K3SbS4 in Cmc21, #36; MS2; lattice parameter a 10.717 Å; unit-cell edge length b 11.386 Å; unit cell dimension c 7.720 Å; vs experiment: a = 10.731, b = 11.279, c = 7.709 Å (powder, 295 K, synchrotron X-ray diffraction, on the paper's own axes)
D8m V5Si3; r2SCAN0; lattice parameter a 9.272 Å; unit cell dimension c 4.652 Å; vs experiment: a = 9.428, c = 4.75 Å (T1, tetragonal)
1T-ZrSe2; BEEF-vdW; lattice parameter a 3.814 Å; unit cell dimension c 6.663 Å; vs experiment: a = 3.79, c = 6.18 Å (CdI2 type)
MnPS3 in C2/m, #12; DFT-LDA; lattice parameter a 6.284 Å; unit-cell edge length b 9.317 Å; unit cell dimension c 6.073 Å; unit cell parameter beta 110.77 degrees; vs experiment: a = 6.077, b = 10.524, c = 6.796 Å (on the paper's own axes)
rhombohedral Bi in R-3m, #166; OFR2; lattice parameter a 4.520 Å; unit cell dimension c 11.746 Å; vs experiment: a = 4.55 Å (hexagonal axes)
chalcopyrite GaLiTe2 in I-42d, #122; r2SCAN+D4; lattice parameter a 6.336 Å; unit cell dimension c 11.782 Å; vs experiment: a = 6.338, c = 11.701 Å (chalcopyrite, 300 K, powder XRD)
tetragonal InTlSe2; r2SCAN meta-GGA; lattice parameter a 8.178 Å; unit cell dimension c 6.902 Å; vs experiment: a = 8.064, c = 6.833 Å (diffraction)
Hg3AsS4Br in P63mc, #186; r2SCAN+D3; lattice parameter a 7.480 Å; unit cell dimension c 9.315 Å; vs experiment: a = 7.437, c = 9.347 Å (single crystal, 293 K, single-crystal X-ray diffraction)
orthorhombic BaI2 in Pnma, #62; vdW-DF3-opt2; lattice parameter a 8.824 Å; unit-cell edge length b 5.234 Å; unit cell dimension c 10.648 Å; vs experiment: a = 8.922, b = 5.304, c = 10.695 Å (diffraction, on the paper's own axes)
B2 ScIr in Pm-3m; PBE0; lattice parameter a 3.205 Å; vs experiment: a = 3.205 Å (CsCl type)
Lu5Si3 in P63/mcm; BLYP; lattice parameter a 8.288 Å; unit cell dimension c 6.278 Å; vs experiment: a = 8.21, c = 6.14 Å (Mn5Si3 type)
L10 PtFe; rVV10; lattice parameter a 2.753 Å; unit cell dimension c 3.787 Å; vs experiment: a = 2.722, c = 3.7 Å (diffraction)